Pt<sub>2</sub>Si (diplatinum silicide) (space group I4/mmm, tetragonal) (-2.4% biaxial strain in the (100) plane) was studied in MS1, where its volume equals 14.9 Å³/atom. Measurements on unstrained Pt2Si (I4/mmm) find a volume of 15.49 Å³/atom (diffraction). BiCd<sub>6</sub>Ca<sub>3</sub>Sb<sub>2</sub> (space group C2/m, monoclinic) was studied in TM (remark: doubtful: it includes the strain energy of another functional's geometry), where its formation energy equals -0.39 eV/atom.